Calculated properties

ordered Sn₀.₂₅Ge₀.₇₅O₂ (space group P2/m), Zr replacing Sn, 1/4 substitution
functional: HSE12
theoretical largest Eg near the Fermi energy: 4.234 eV
theoretical HOMO-LUMO gap: 4.234 eV

roquesite (copper indium disulfide), Tl replacing In, 10% Tl-doped
functional: HSE06
theoretical largest Eg near the Fermi energy: 1.134 eV
theoretical HOMO-LUMO gap: 1.134 eV
experiment: undoped CuInS2 (chalcopyrite, I-42d): band gap = 1.55 eV

ordered In₀.₂₅Ga₀.₃₇₅Al₀.₃₇₅N (space group Cm)
functional: r2SCAN
theoretical largest Eg near the Fermi energy: 1.825 eV
theoretical HOMO-LUMO gap: 1.825 eV

AlRhCl₆, Pt replacing Rh in a sheet, 1/4 substitution
functional: PBEsol
remark: doubtful
theoretical largest Eg near the Fermi energy: 0.948 eV

GaBaBO₃F₂ (space group P6₃/m), Y replacing Ba, 1/6 substitution
functional: r²SCAN+D3(BJ)
theoretical largest Eg near the Fermi energy: 5.539 eV
theoretical HOMO-LUMO gap: 0.000 eV

β-CuCNS (space group P6₃mc), Hg replacing Cu, 1/8 substitution
functional: PBEsol
remark: doubtful
theoretical largest Eg near the Fermi energy: 0.712 eV
experiment: undoped CuCNS (P63mc): band gap = 3.6 eV

MgCa₂BaSi₂O₈ (space group P3̄)
functional: HSE06
theoretical largest Eg near the Fermi energy: 6.934 eV
theoretical HOMO-LUMO gap: 6.934 eV

In2Ga2AlN5 (space group Cm), Ge substituting for Al, 14.3% Ge
functional: HSE06
theoretical largest Eg near the Fermi energy: 1.735 eV
theoretical HOMO-LUMO gap: 0.000 eV

ordered Mg₀.₂₅Cd₀.₅Zn₀.₂₅Se (space group P3m1), Bi replacing Se (next to 3 Mg and 1 Zn), 1/16 substitution
functional: HSE06
remark: doubtful
theoretical largest Eg near the Fermi energy: 0.441 eV
total spin moment ms of the cell: 1 μB

Al₇P₂AsSb₄ (space group R3m)
functional: HSE06
theoretical largest Eg near the Fermi energy: 1.083 eV
theoretical HOMO-LUMO gap: 1.083 eV

CdSrRb₂As₂ (space group P4̄m2)
functional: HSE06
theoretical largest Eg near the Fermi energy: 1.125 eV
theoretical HOMO-LUMO gap: 1.125 eV

AsNbO₄ (space group Pc), neutral O vacancy (site 2 of 4), 24-atom supercell
functional: DD-r²SCANH
theoretical largest Eg near the Fermi energy: 1.841 eV
theoretical HOMO-LUMO gap: 1.836 eV

MnSrCs₂Br₆ (space group P3̄m1), neutral Cs vacancy, 30-atom supercell
functional: r2SCAN
theoretical largest Eg near the Fermi energy: 2.680 eV
theoretical HOMO-LUMO gap: 0.000 eV

HfPbK₂Se₄ (space group P2/m)
functional: DD-RSH-CAM
theoretical largest Eg near the Fermi energy: 1.458 eV
theoretical HOMO-LUMO gap: 1.458 eV

RhZrAs (space group F4̄3m), neutral interstitial Rh, 24-atom supercell
functional: DD-r²SCANH
remark: doubtful
theoretical largest Eg near the Fermi energy: 0.325 eV
theoretical HOMO-LUMO gap: 0.000 eV

K₂PdF₄ (potassium tetrafluoropalladate(II)) (space group P4/mmm), Cl replacing F, 1/16 substitution
functional: DD-r²SCANH
theoretical largest Eg near the Fermi energy: 7.233 eV
theoretical HOMO-LUMO gap: 7.233 eV

ordered ZnGe₀.₅Si₀.₅N₂ (space group I4̄2m), neutral Si vacancy, 40-atom supercell
functional: B1WC
remark: doubtful
theoretical largest Eg near the Fermi energy: 1.221 eV

Li5CuO4 (space group C2/m)
functional: HSE06
theoretical largest Eg near the Fermi energy: 2.749 eV
theoretical HOMO-LUMO gap: 2.749 eV

MgZn7O8 (space group I-4m2), Ga substituting for Zn (site 2 of 2), 1 in 14
functional: PBEsol
theoretical largest Eg near the Fermi energy: 0.794 eV
theoretical HOMO-LUMO gap: 0.000 eV

GaRbFr₂F₆ (space group Fm3̄m)
functional: B1WC
theoretical largest Eg near the Fermi energy: 7.655 eV
theoretical HOMO-LUMO gap: 7.655 eV

TaVO₄ (space group C2/m), neutral Ta-on-vanadium antisite defect, 36-atom supercell
functional: HSE12s
theoretical largest Eg near the Fermi energy: 2.082 eV
theoretical HOMO-LUMO gap: 0.769 eV
total spin moment ms of the cell: 12 μB
maximum local spin moment: 2.198 μB

ZnCaBaS₃ (space group Cmcm), neutral Ca vacancy, 36-atom supercell
functional: PBEsol
remark: doubtful: the moment doesn't fit the electron count, so bands are partly filled on this k-mesh
theoretical largest Eg near the Fermi energy: 2.004 eV
theoretical HOMO-LUMO gap: 0.000 eV

Cd₃Mg₃S₂Se₄ (space group P3m1)
functional: HSE06
theoretical largest Eg near the Fermi energy: 2.057 eV
theoretical HOMO-LUMO gap: 2.057 eV

Bi2Ge3O9 (space group P63/m)
functional: LDA+U
theoretical largest Eg near the Fermi energy: 3.056 eV
theoretical HOMO-LUMO gap: 3.056 eV